Simulation summary

- β-Ta (P4_2/mnm), -3% axial strain in the [001] direction: PBEsol cell volume per atom 18 Å³/atom [observed: unstrained Ta (P-421m): volume = 18.44 Å³/atom (295 K, diffraction)]
- BiNbSi2 (P6_3mc): r2SCAN+D3(BJ)-ATM cell volume per atom 26 Å³/atom
- Ge2Ga2Te5 (P-3m1), +2% (0001) biaxial strain: r2SCAN+rVV10 cell volume per atom 27 Å³/atom
- MgZnO2 (P3m1), ordered P3m1 structure with 38% unlike-atom pairs: rigid-ion Morse (force field) cell volume per atom 12 Å³/atom